When Na2Zn (space group I4/mcm) is calculated with LDA, the calculated bandgap energy is 0.0 eV. When ordered Ge0.25Si0.75O2 (space group No. 5) ((001) biaxial strain, ε = -1%) is calculated with HSE06@PBE, the calculated bandgap energy is 6.9 eV. When HfO5W (space group No. 31) ((010) biaxial strain, ε = +1%) is calculated with LDA, the calculated bandgap energy is 0.5 eV. When cuprite (copper(I) oxide) ((111) in-plane biaxial strain of +2.4%, no out-of-plane cell relaxation) is calculated with HSEsol, the calculated bandgap energy is 1.9 eV. When unstrained Cu2O (Pn-3m) is measured, the band gap is 2.0 eV (bulk). We ran PBEsol on PbSrSn2O6 (space group P-6m2) (at 3 GPa) and found that its calculated bandgap energy is 2.5 eV. When ordered Hg0.5Zn0.5Te (space group No. 160) is calculated with PBE0, the calculated bandgap energy is 1.5 eV. We ran HSE06@PBE on alpha-quartz GeO2 (space group P3121) and found that its calculated bandgap energy is 4.9 eV. In the lab, it shows a band gap of 6.6 eV (hexagonal, quartz type). When AgCl6Cs2Ga (space group No. 164) is calculated with HSE06@PBE, the calculated bandgap energy is 3.8 eV. When diamond cubic Si (space group Fd-3m) is calculated with HSE06, the calculated bandgap energy is 1.2 eV. As measured, it has a band gap of 1.12 eV (adamantine, 300 K). We ran PBE on K3SbTe4 (space group No. 161) and found that its calculated bandgap energy is 0.4 eV. We ran PBEsol on AuCrZn2 (space group No. 123) (remark: not the ground state) and found that its calculated bandgap energy is 0.0 eV. We ran PBE0@PBE on KSrZrNbO6 (space group F-43m) and found that its calculated bandgap energy is 5.0 eV. We ran PBEsol on H2SnV2Zr (space group No. 25) and found that its calculated bandgap energy is 0.0 eV. We ran r²SCAN on Nb2W2Mo (space group Cm) (+3% biaxial strain in the (001) plane, other dimensions held) and found that its calculated bandgap energy is 0.0 eV. When La4Sb3 (space group No. 220) ([111] axis strained by -2.4%, remaining dimensions unchanged) is calculated with PW91, the calculated bandgap energy is 0.0 eV. Experiment gives unstrained La4Sb3 (anti-Th3P4 type, I-43d) a band gap of 0 eV (a metal, no gap). When AlBa2OsS6 (space group No. 225) is calculated with LDA, the calculated bandgap energy is 0.0 eV. We ran LDA on BeCd2HgTe4 (space group Pmm2) and found that its calculated bandgap energy is 0.7 eV. When chromium(III) telluride (Cr2Te3) (space group No. 148) ([0001] axis strained by +3.6%, remaining dimensions unchanged) is calculated with LDA, the calculated bandgap energy is 0.0 eV. When an ultrathin sheet of InNb2S4ScSe4 (isotropic in-plane strain of +2%) is calculated with rVV10 (remark: doubtful: so small a gap may close between the k-points), the calculated bandgap energy is 0.0 eV. We ran RPBE on Al2NP (space group No. 187) and found that its calculated bandgap energy is 0.0 eV. We ran SCAN on HfN3TiZr (space group No. 156) ((0001) biaxial strain, ε = +3%) and found that its calculated bandgap energy is 0.0 eV. When Cl2Fe2O5Sr3 (space group No. 139) (in the Sr3Fe2O5Br2 lattice) is calculated with PBE, the calculated bandgap energy is 0.0 eV. When Cl2Fe2O5Sr3 (I4/mmm) is measured, the optical gap is 2.2 eV (from a Tauc plot that assumes a direct gap, at room temperature, by spectroscopic ellipsometry, on a single crystal). We ran r²SCAN on ordered Si0.75Sn0.25 (space group No. 115) and found that its calculated bandgap energy is 0.4 eV. When an ultrathin sheet of HfSTe is calculated with HSE06, the calculated bandgap energy is 0.4 eV.